Ti3NbIn2C2 (P3m1, trigonal) by r2SCAN+DMFT at 600 K with a fixed double counting, paramagnetic → PM-state E_gap (DMFT) 0.0 eV, DMFT mass renormalization 1.10, DMFT electronic specific heat coefficient per formula unit 4.7 mJ/(mol K²), largest instantaneous local magnetic moment along one axis from DMFT 1.69 Bohr magnetons, maximum persistent local magnetic moment along one axis in the paramagnetic state (DMFT) 0.10 Bohr magnetons
CuFeO(PO4) (Pnma, orthorhombic) by r2SCAN meta-GGA → max. atomic moment 3.81 Bohr magnetons, μ_0M 0.00 T, energy of the lowest non-ferromagnetic order relative to the ferromagnetic state -83 meV per magnetic atom
A15 Mo3Ge by r2SCAN meta-GGA → calculated electronic band gap 0.00 eV; vs measured: band gap 0 eV (A15, a metal, no gap)
Li3AgF6 (R3) by HSE06 hybrid DFT → calculated minimum direct energy gap 3.70 eV
Al2SbP (I-42d, tetragonal) by r2SCAN+rVV10 → volume per atom 24.4 Å³/atom
ZrSb12O20 (I23, cubic), (310) face by r2SCAN meta-GGA (remark: perhaps lowered by a distortion) → surface energy γ 0.25 J/m^2
Y2Se3 (Fddd, orthorhombic) by r2SCAN+rVV10 → modulus of rigidity (G) 29 GPa, modulus of elasticity 72 GPa
Nb2Fe3Co (P6_3/mmc, hexagonal) by the RPA on formation and cohesion (on r2SCAN's orbitals) (remark: from ferromagnetic hcp Co) → energy of formation from the elements within the RPA -0.118 eV atom⁻¹
Mn3Al2Ge (Pmmm, orthorhombic) by r2SCAN meta-GGA → total magnetic moment per atom 0.00 μB/atom
LiMgVO4 (Cmcm, orthorhombic) by r2SCAN meta-GGA → formation enthalpy -2.73 eV atom⁻¹
ZrSnO4 (Cmmm) by r2SCAN meta-GGA → formation enthalpy -2.76 eV atom⁻¹
P4ON6 (Pnnm, orthorhombic) by HSE06 hybrid DFT → elastic modulus E at the HSE06 level 201 GPa, HSE06 shear modulus G 77 GPa, HSE06 bulk modulus 170 GPa, specific modulus 77.6 GPa cm³/g
double perovskite Sr2NiMoO6 (I4/m, tetragonal) by PBEsol+DMFT at 600 K, paramagnetic → largest instantaneous local magnetic moment along one axis from DMFT 1.89 Bohr magnetons, maximum persistent local magnetic moment along one axis in the paramagnetic state (DMFT) 1.84 Bohr magnetons, DMFT band gap in the paramagnetic phase 2.04 eV; vs measured: Sr2NiMoO6 (I4/m): band gap 2.1 eV (nanostructure, optical absorption)
Zr4NbTe4 (I4/m, tetragonal) by r2SCAN+rVV10 → modulus of rigidity (G) 33 GPa, modulus of elasticity 86 GPa
Sb3AsTe6 (P2_1/m, monoclinic) by r2SCAN+rVV10 → volumetric mass density 5.96 g/cm^3, decomposition energy ΔE_d (compound minus competing phases) 42 meV per atom, atomisation energy per atom 2.70 eV atom⁻¹
Ga2GeSe (I-42d) by DFT (PBEsol) → modulus of rigidity (G) 32 GPa, modulus of elasticity 81 GPa
AcIr (Cmcm) by r2SCAN meta-GGA → formation enthalpy -0.64 eV atom⁻¹
CdI2-type GeS2 by HSE06 hybrid DFT → calculated electronic band gap 1.45 eV; vs measured: GeS2 (phase not stated): band gap 3.4 eV
CdGaAlTe4 (I-4, tetragonal) by HSE06 hybrid DFT → calculated minimum direct energy gap 2.07 eV
CdNi2TeO6 (R3) by r2SCAN+U → total magnetic moment per atom 0.00 μB/atom
ZnCrF5 (C2/c, monoclinic), start: HSE06 by spin-polarised G0W0@HSE06 → separation between the conduction band edge and the lowest unoccupied d level in G₀W₀ starting from HSE06 0.00 eV
TaW (Pm-3m, cubic) by r2SCAN meta-GGA → volumetric mass density 18.03 g/cm^3, atomisation energy per atom 8.06 eV atom⁻¹, density of states at the Fermi energy 0.783 per eV per atom
MnAlB (Cmcm, orthorhombic) by r2SCAN meta-GGA → K_0 129 GPa
Li2Sn(OH)6 (P-31m, trigonal) by HSE06 hybrid DFT → calculated minimum direct energy gap 5.74 eV
LiSrCl3 (R3c) by r2SCAN meta-GGA → formation enthalpy -2.49 eV atom⁻¹
YIr2P (I4_1/amd, tetragonal) by r2SCAN meta-GGA → volumetric mass density 12.14 g/cm^3, decomposition energy ΔE_d (compound minus competing phases) -9 meV per atom, atomisation energy per atom 6.54 eV atom⁻¹, density of states at the Fermi energy 0.43 per eV per atom
BaGa(BO3)F2 (P6_3/m, hexagonal) by r2SCAN meta-GGA → volume per atom 12.4 Å³/atom; vs measured: volume 12.54 Å³/atom (diffraction)
Mo3B2 (P4/mbm, tetragonal) by r2SCAN meta-GGA → K_0 315 GPa
Sr2CdAs2 (Cmc21) by fully quasi-harmonic phonons in HSE06 (with r2SCAN's k-mesh correction) → full-QHA orientation-averaged linear expansion coefficient α_L at 300 K with the HSE06 hybrid functional 15.6 ppm/°C
L21 Co2VAl by r2SCAN meta-GGA → volume per atom 11.7 Å³/atom
Na4RuO4 (I4/m, tetragonal) by r2SCAN meta-GGA → formation enthalpy -1.45 eV atom⁻¹
Sn3Ge (P-4m2, tetragonal), (112) face by r2SCAN meta-GGA → surface energy γ 0.74 J/m^2